{"formula": "SnSi2", "sg": "I4/mmm", "case": "at 3 GPa", "xc": "GFN1-xTB (tight binding)", "enthalpy relative to the Imma structure [meV/atom]": 22.92}
{"formula": "Pb3F5I", "sg": "Cmc21, #36", "case": "at 1.5 GPa", "xc": "DFT (PBEsol)", "calculated smallest direct gap [eV]": 3.603}
{"formula": "PtPd2Ni3Si3", "sg": "Amm2, #38", "xc": "WC", "density of states within about 0.2 eV of the Fermi level [states/eV per atom]": 0.252}
{"formula": "Cs4MgAs2Cl12", "sg": "R-3m, #166", "case": "ε_biax = +1% in the (10-10) plane", "xc": "DFT (PBEsol)", "remark": "doubtful", "mean electron effective mass [electron masses]": 0.55}
{"formula": "KPb2O6I", "sg": "Fm-3m, #225", "xc": "DFT (PBE)", "volume [Å³ per atom]": 15.9}
{"formula": "lanthanum hexaboride", "sg": "Pm-3m, #221", "case": "ε_biax = -1% in the (111) plane", "xc": "r2SCAN meta-GGA", "lattice constant a [Å]": 4.135, "density [g/cm³]": 4.787, "mean distance to the nearest neighbour [Å]": 1.848, "shortest distance from La to its first shell of neighbours [Å]": 3.022, "longest distance from La to its first shell of neighbours [Å]": 3.075, "strain normal to the (111) plane [%]": 0.741, "expt.": "unstrained LaB6 (Pm-3m): a = 4.157 Å (diffraction), density 4.715 g/cm³ (calculated from lattice constant, X-ray density)"}
{"formula": "ZrTiO4", "sg": "Pc", "case": "-3.6% biaxial strain in the (010) plane, other dimensions held", "xc": "DFT-LDA", "mean distance to the nearest neighbour [Å]": 1.868, "shortest distance from Zr to its first shell of neighbours [Å]": 2.002, "longest distance from Zr to its first shell of neighbours [Å]": 2.128}
{"formula": "Li2HgSiTe4", "sg": "I-42m, #121", "xc": "MACE-MPA-0+D3(BJ) (machine-learned potential)", "lowest optical phonon at the zone centre (negative if imaginary) [cm⁻¹]": 29.69}
{"formula": "chromium disilicide", "sg": "P6422, #181", "case": "ε_biax = -0.75% in the (0001) plane", "xc": "r2SCAN meta-GGA", "volume [Å³ per atom]": 11.5, "expt.": "unstrained CrSi2 (P6422): volume 12.02 Å³/atom (diffraction)"}
{"formula": "Ni2GeSi", "sg": "Pmc21, #26", "case": "[100] axis strained uniaxially by -1.5%", "xc": "DFT (PBEsol)", "lattice constant a [Å]": 3.336, "lattice constant b [Å]": 5.683, "lattice constant c [Å]": 5.251, "density [g/cm³]": 7.275, "mean distance to the nearest neighbour [Å]": 2.292, "shortest distance from Ge to its first shell of neighbours [Å]": 2.316}
{"formula": "GeS", "case": "sheet, +1.6% uniaxial strain in its plane, at right angles to a shortest lattice vector", "xc": "DFT-LDA", "mean electron effective mass [electron masses]": 0.18}
{"formula": "La2YScO6", "sg": "Pm", "xc": "DFT (PBE)", "calculated band gap [eV]": 3.48}
{"formula": "ScGaN2", "sg": "P4/mmm, #123", "xc": "DFT-LDA", "elastic constant C44 [GPa]": 160.0}
{"formula": "Mn2Fe3Pt4Ni3", "sg": "Amm2", "xc": "MACE-MPA-0 (machine-learned potential)", "volume [Å³ per atom]": 13.4}
{"formula": "Hf2TeSeS2", "case": "two-dimensional structure", "xc": "DFT (PBEsol)", "electron affinity [eV]": 5.04}
{"formula": "HfZr5N6", "sg": "C2/m, #12", "xc": "PET-MAD-S 1.6 (machine-learned potential)", "shear modulus (Hill average) [GPa]": 130.8, "Young's modulus (Hill average) [GPa]": 324.8}
{"formula": "4H-Ge", "sg": "P63/mmc", "case": "+1.5% biaxial strain in the (0001) plane", "xc": "CHGNet 0.3.0 (machine-learned potential)", "volume [Å³ per atom]": 23.9, "expt.": "unstrained Ge (Fd-3m): volume 22.64 Å³/atom (298 K, diffraction)"}
{"formula": "monoclinic copper germanium sulfide", "xc": "DFT (PBEsol)", "density [g/cm³]": 4.526, "mean distance to the nearest neighbour [Å]": 2.247, "lattice constant a [Å]": 6.403, "lattice constant b [Å]": 11.16, "lattice constant c [Å]": 6.435, "β of the conventional cell [°]": 109.2, "expt.": "density 4.36 g/cm³, a = 5.3 Å (on the paper's own axes)"}
{"formula": "TaWMoAl", "sg": "F-43m, #216", "xc": "EAM (force field)", "remark": "without LO-TO splitting", "highest zone-center phonon frequency [cm⁻¹]": 282}
{"formula": "TiNb2N3", "sg": "C2/c, #15", "xc": "DFT (PBE)", "formation energy [eV per atom]": -1.22}
{"formula": "Mo3ReS8", "sg": "Pmm2, #25", "case": "ε_biax = -2% in the (010) plane", "xc": "PBE+D3(BJ)", "density of states within about 0.4 eV of the Fermi level [states/eV per atom]": 0.226, "energy relative to the unstrained cell [meV/atom]": 10.89, "mean in-plane stress, positive in tension [GPa]": -5.107}
{"formula": "lanthanum oxide", "sg": "P-4m2, #115", "case": "lattice fixed to that of Gd2O3", "xc": "PET-OMat-S (machine-learned potential)", "elastic constant C11 [GPa]": 224.1, "elastic constant C12 [GPa]": 111.1, "elastic constant C13 [GPa]": 101.6, "elastic constant C33 [GPa]": 202.8, "elastic constant C44 [GPa]": -14.55}
{"formula": "WMnB8", "sg": "P2/m, #10", "xc": "DFT-LDA", "net magnetic moment [μB per atom]": 0.05}
{"formula": "h-boron nitride", "case": "ε_biax = -1.5% in the (0001) plane", "xc": "DFT-LDA", "energy relative to the unstrained cell [meV/atom]": 14.71, "mean in-plane stress, positive in tension [GPa]": -18.34}
{"formula": "Ge4C", "sg": "C2/m, #12", "xc": "PET-OMat-S (machine-learned potential)", "volume [Å³ per atom]": 18.5}
{"formula": "thiospinel ZnCo2S4", "case": "ε_biax = +1.2% in the (110) plane", "xc": "DFT (PBEsol)", "calculated smallest direct gap [eV]": 0.569}
{"formula": "SnPtS4", "sg": "P2/m", "case": "+0.5% biaxial strain in the (100) plane", "xc": "PET-OMat-S+D3(BJ) (machine-learned potential)", "volume [Å³ per atom]": 19.9}
{"formula": "SiGeN2F2", "sg": "Cmmm, #65", "case": "at 4.5 GPa", "xc": "PBE+D3", "calculated smallest direct gap [eV]": 1.379}
{"formula": "LaZn2Si2", "sg": "Imm2, #44", "xc": "DFT (PBE)", "formation energy [eV per atom]": -0.37}
{"formula": "WMo3Te8", "sg": "Pmm2, #25", "xc": "r2SCAN meta-GGA", "remark": "doubtful: it includes the strain energy of another functional's geometry", "formation energy [eV per atom]": -0.27}
{"formula": "MoZrTaS6", "case": "sheet, on the lattice of MoZrTaSe6", "xc": "WC", "calculated band gap [eV]": 0.00}
{"formula": "magnesium", "sg": "Fm-3m, #225", "xc": "optB88-vdW", "elastic constant C44 [GPa]": 18.60, "Poisson's ratio (Hill average)": 0.310, "longitudinal speed of sound in a polycrystal [km/s]": 5.346, "transverse speed of sound in a polycrystal [km/s]": 2.805, "elastic Debye temperature [K]": 329.5, "expt.": "Mg (P63/mmc): Poisson's ratio 0.29 (isotropic), longitudinal speed of sound 5.77 km/s (polycrystal, 295 K), Debye temperature 400 K (calorimetric, low-temperature limit); Mg (phase not stated): transverse speed of sound 3.05 km/s (polycrystal, drawn and annealed)"}